First-principles data

triarsenic acid (space group P-1), neutral missing O atom (site 2 of 5), 36-atom cell
functional: DFT-LDA
calculated widest gap near the Fermi level: 3.524 eV
calculated gap between filled and empty levels: 3.524 eV

PbSiC2 (space group P3m1), (11-20) surface, 8.5 Å film
functional: GGA-PBE
mean distance to the nearest neighbour: 2.002 Å
distance between the film's outermost nuclei: 8.065 Å
shortest distance between two atoms: 1.774 Å

Ca2 O8 Pt3 (space group R-3m), neutral missing Ca atom, 26-atom cell
functional: PBE0
calculated widest gap near the Fermi level: 1.688 eV
calculated gap between filled and empty levels: 1.501 eV
largest spin moment on one atom: 0.151 μB

sanmartinite (zinc tungstate)
functional: GGA-PBE
volume: 11.4 Å³/atom
experiment: volume 11.07 Å³/atom (293 K, diffraction)